DFT results

RuAsP (space group P2/m, No. 10), neutral Ru-on-As antisite, 24-atom cell, from the pure elements / MACE-MPA-0+D3(BJ) (machine-learned potential) / defect formation energy 2.9 eV
VLa2MgO6 (space group R-3, No. 148) / r²SCAN+rVV10 / largest spin moment on one atom 0.934 μB
PdAu12In6 (space group R-3), (0001) surface, 8.0 Å film / GGA-PBEsol / surface energy 0.6 J/m²
Sn2SiTe2SeS (space group Cm, No. 8) / PET-OMat-S (machine-learned potential) / energy of formation -0.3 eV per atom
CaPb3Zr4O12 (space group P1), neutral Zr vacancy (site 2 of 4), 40-atom cell, from the pure elements / r²SCAN / defect formation energy 13.7 eV
K7TaAs4 (space group Pmn21) / HSE / calculated widest gap near the Fermi level 1.861 eV / calculated gap between filled and empty levels 1.861 eV [measured: band gap 1.8 eV]
(110)-oriented ordered ZrIn0.5Al0.5 surface (space group P4/mmm, No. 123), 8.6 Å film / TASK (remark: doubtful: the run may have ended in a false, metastable or unconverged electronic or spin state) / work function 3.5 eV
Ga4TeSeS2, As atom occupying a Se lattice site in a sheet, 1 in 4 / r²SCAN / net spin moment of the cell 1 μB / largest spin moment on one atom 0.262 μB
ordered HfS1.75Se0.25 (space group Cm, No. 8), nanosheet, 2 layers / r²SCAN+rVV10 (remark: doubtful) / mean electron mass 0.45 electron masses
Ni3PdCo4 (space group C2/m, No. 12), neutral Pd monovacancy, 32-atom cell / PBEsol+DMFT / largest lasting moment of a d shell in the paramagnet 1.313 μB / largest instantaneous moment of a d shell 1.784 μB
Nb4VRu (space group P4/mmm), (110) surface, 11.2 Å film / HSE (remark: doubtful: it includes the strain energy of another functional's geometry) / surface energy 2.6 J/m²
(010)-oriented In2Cu3Pd4 surface (space group C2/m, No. 12), 8.1 Å film / HISS / calculated band gap 0.0 eV
SrAuAg2 (space group R3m) / DFT-LDA / bulk modulus 63 GPa
ZnIn2S4 (space group P63mc), sheet, 1 layer / LDA (VWN) / calculated band gap 0.0 eV [measured: ZnIn2S4 (hexagonal layered, P63mc): band gap 2.88 eV (few layers, 20 layers, optical absorption)]
ordered GeS0.25Se0.75 (space group P21/m, No. 11), nanosheet, 1 layer / HSE (remark: doubtful: it includes the strain energy of another functional's geometry) / energy of formation -0.2 eV per atom
In3Rh2Hf3 (space group P-62m, No. 189) / GGA-PBEsol / density of states within about 0.4 eV of the Fermi level 0.461 states/eV per atom